Simulation summary

Calculations on the neutral Va_Al defect in MoCo₂Al (space group #123) (32-atom simulation cell) with r²SCAN yield a DOS within ~0.4 eV of EF of 0.577 states/eV per atom. With GGA-PBEsol, we obtain for SrPb2TeSe2 (space group Imm2) a mass density of 7.077 g/cc, an average distance from each atom to its closest neighbor of 3.082 angstrom, a lattice constant a of 4.429 angstrom, a unit-cell parameter b of 6.267 angstrom, a length of lattice vector c of 13.32 angstrom and an average distance between Te and its 6 nearest neighbours of 3.206 angstrom. With OFR2, we obtain for CoPtCu₅ (space group #8) a DOS within ~0.4 eV of EF of 0.491 states/eV per atom, a spin polarisation in the vicinity of the Fermi level of -32.15 % and a maximum local spin moment of 1.690 μ_B. Calculations on Zn₃PbSe₄ (space group #221) with MACE-MPA-0 (machine-learned potential) yield a formation enthalpy of -0.34 eV per atom. Calculations on Mn₄IrPt₃Sn₄ (space group #215) with optB88-vdW yield a DOS within ~0.4 eV of EF of 0.705 states/eV per atom, a spin polarisation in the vicinity of the Fermi level of -22.98 % and a maximum local spin moment of 3.629 μ_B. Calculations on alpha-lead(II) oxide (space group #129) with HSE yield a calculated maximum gap around the Fermi energy of 1.886 eV and a calculated energy gap between occupied and unoccupied states of 1.886 eV. In experiments on PbO (P4/nmm), the band gap is 1.9 eV (tetragonal alpha-PbO, optical measurement). Calculations on a 2D sheet of Sb₂STe₂ (space group #10) (N = 2 layers) with HSE06+D3 yield an electron affinity χ of 4.61 eV. Calculations on the SrCuP(112̄0) surface (space group #187) (18.2 Å thick film) with PET-OMat-S (machine-learned potential) yield a surface energy per unit area of 0.87 J/m². With r²SCAN, we obtain for the neutral Cᵢ defect in NiCu₆Zn (space group #123) (32-atom simulation cell) a largest displacement of a host atom of 0.155 angstrom. With GGA-PBEsol, we obtain for In₂GaP₂Sb (space group #119) a bulk modulus K of 60 GPa. With GGA-PBEsol, we obtain for thallium antimony telluride (TlSbTe₂) (space group #12) (remark: doubtful: it relaxed to a cell whose proportions differ from the given one's by over 8%) an atomic volume of 32.4 Å³ per atom. In the lab, TlSbTe2 (R-3m) shows a volume of 32.93 Å³/atom (diffraction). Calculations on the SrAu₂Ag₂(100) surface (space group #139) (8.3 Å thick film) with rev-vdW-DF2 (remark: doubtful: it includes the strain energy of another functional's geometry) yield a surface energy per unit area of 0.98 J/m². Calculations on Hg substituting for Zn in ScAuZnIn (space group F-43m) (1 in 8) with r2SCAN+SOC yield a DOS within ~0.4 eV of EF of 0.328 states/eV per atom. With MACE-MPA-0 (machine-learned potential), we obtain for the neutral Va_Ta defect in Zr₂TaSe₅Te (space group #1) (36-atom supercell, elemental reference states) (remark: doubtful: it includes the strain energy of another functional's geometry) a ΔEf of 3.47 eV. With r²SCAN, we obtain for the TaMoB(001) surface (space group #63) (4.7 Å thick film) a DOS within ~0.2 eV of EF of 0.447 states/eV per atom. Calculations on BaMnFeAs2 (space group I-4m2) with PET-OMat-S (machine-learned potential) (remark: doubtful: it relaxed to a cell whose proportions differ from the given one's by over 8%) yield a bulk modulus K of 51 GPa. Calculations on the ordered CdS₀.₅Se₀.₅(010) surface (space group #59) (11.0 Å thick film) with HSE (remark: doubtful: it includes the strain energy of another functional's geometry) yield a surface energy per unit area of 0.27 J/m². Calculations on a neutral C vacancy (4-fold site) in SnSi5C2Ge4 (space group P3m1) (36-atom cell) with r²SCAN yield a largest displacement of a host atom of 1.246 angstrom. Calculations on a 2D sheet of Pb₂HgO₂Cl₂ (space group #12) (N = 2 layers) with HSE03 yield a calculated band-gap energy of 3.31 eV. Calculations on Ga₂SiS (space group #122) with GGA-PBEsol (remark: doubtful) yield a me* of 0.10 m_0. With SCAN+rVV10, we obtain for a 2D sheet of HgGaTeI (remark: doubtful) a VBM depth below vacuum of 5.67 eV. With LDA, we obtain for the S_Br defect in Ba₂F₂BrI (space group #99) (substituted fraction x = 1/4) (remark: doubtful: it includes the strain energy of another functional's geometry) a substitution energy E_sub of 3.12 eV. Calculations on MnCoO₄ (space group #74) with r²SCAN yield a lattice constant a of 5.576 angstrom, a unit-cell parameter b of 5.714 angstrom, a length of lattice vector c of 7.872 angstrom, a mass density of 4.711 g/cc, an average distance from each atom to its closest neighbor of 1.869 angstrom and a shortest interatomic distance of 1.862 angstrom. Calculations on InGaTe₃ (space group #9) with HSE yield a formation enthalpy of -0.43 eV per atom. Calculations on Hf₈C₂N₃ (space group #12) with optPBE-vdW yield a DOS within ~0.4 eV of EF of 0.445 states/eV per atom. Calculations on the BaScP(101) surface (space group #129) (7.8 Å thick film) with GGA-PBEsol yield a DOS within ~0.2 eV of EF of 1.413 states/eV per atom. With rVV10, we obtain for the neutral Va_Te defect (next to 2 Hf and 1 Zr) in HfZrSe₃Te (space group #6) (24-atom supercell, elemental reference states) (remark: doubtful) a ΔEf of 2.80 eV. Calculations on RaPbTeO₆ (space group #149) with r2SCAN+rVV10 yield a formation enthalpy of -1.68 eV per atom. With GGA-PBEsol, we obtain for the SrRhBi(100) surface (space group #11) (10.9 Å thick film) a work function Φ of 3.14 eV. With r²SCAN, we obtain for the (110) surface of Co2Pt2NiAl (space group P4mm) (5.7 Å film) a maximum local spin moment of 2.286 μ_B. Calculations on the HfMoGe(100) surface (space group #62) (10.4 Å thick film) with BEEF-vdW yield a DOS within ~0.2 eV of EF of 0.606 states/eV per atom. Calculations on the MgSc₂Ir(110) surface (space group #123) (13.2 Å thick film) with HSE03 (remark: doubtful: it includes the strain energy of another functional's geometry) yield a surface energy per unit area of 1.12 J/m².